{"formula": "SnSi3", "sg": "Pmn21, no. 31", "xc": "HSE06", "calculated bandgap energy [eV]": 0.75}
{"formula": "rock-salt ZrN", "case": "+1% uniaxial strain along [111]", "xc": "PET-OMat-S (machine-learned potential)", "cell volume per atom [A^3/atom]": 12.2, "lab value": "unstrained ZrN (Fm-3m): volume 11.99 Å³/atom (diffraction)"}